| Formula | Symmetry | Case | Theory | Remark | Result | experiment |
|---|---|---|---|---|---|---|
| (100) ordered Mg0.5Zn0.5O surface | #115 | film thickness 14.6 Å | PBEsol+D3(BJ) | - | theoretical minimum direct band gap 1.756 eV | Mg0.5Zn0.5O (alloy, P63mc): band gap = 4.5 eV (film) |
| O8 Pd1 Pt2 Zn2 | #5 | - | GGA-PBEsol | - | formation energy from the elements -0.81 eV per atom | - |
| rock-salt GaN | #225 | substitutional Al on the Ga site, with 3.7% aluminum | GW (G0W0@r2SCAN) | - | theoretical widest band gap in the vicinity of the Fermi level 1.910 eV; theoretical energy separation between the highest filled and lowest empty states 1.910 eV | undoped GaN (2H, P63mc): band gap = 3.44 eV (direct) |
| (110) Ag5 Zr1 surface | #123 | film thickness 8.3 Å | r2SCAN+SOC | doubtful: it includes the strain energy of another functional's geometry | surface formation energy 1.20 J m-2 | - |
| Sc4Au2AgGa | R-3m | (11-20) surface, 11.9 Å film | vdW-DF2 | - | density of states within about 0.2 eV of the Fermi energy 1.007 states/eV per atom | - |
| Ag1 Al1 Te2 | #31 | - | r²SCAN | - | formation energy from the elements -0.36 eV per atom | - |
| ordered Ga0.5Al0.5Bi | #160 | neutral Bi-site vacancy (next to 3 Al and 1 Ga), supercell size: 28 atoms, reference: pure elements | HSE | doubtful: it includes the strain energy of another functional's geometry | defect formation energy 3.23 eV | - |
| As2 In6 P5 Zn1 | #5 | two solute atoms near each other | GGA-PBEsol | doubtful | pairwise interaction energy ΔE_int (positive = repulsive) 0.124 eV | - |
| (001) Ge2 Ir1 Pt1 surface | #11 | film thickness 12.4 Å | BEEF-vdW | - | theoretical band gap 0.00 eV | - |
| (110) Al4 Ni1 Rh2 Ru1 surface | #99 | film thickness 8.4 Å | GGA-PBEsol | - | workfunction 4.87 eV | - |
| VSnPtSe6 | Cm | sheet, 2 layers | HSE06+D3(BJ) | - | electron affinity 5.76 eV | - |
| CaPtAl2 | R3m | (11-20) surface, 6.5 Å film | DFT-LDA | - | workfunction 3.72 eV | - |
| (010) Mg1 Te4 Y2 surface | #12 | film thickness 10.6 Å | r²SCAN | - | ionization potential (IP) 5.37 eV | - |
| (11-20) Co2 Cu2 In3 Sb3 surface | #156 | film thickness 8.3 Å | r²SCAN | - | density of states within about 0.2 eV of the Fermi energy 0.531 states/eV per atom | - |
| MgZrPdAg | F-43m | - | r²SCAN | - | density of states within about 0.4 eV of the Fermi energy 0.645 states/eV per atom | - |
| Fe1 O4 Rb2 Tl1 | #82 | - | GGA-PBEsol | not the ground state | formation energy from the elements -1.22 eV per atom | - |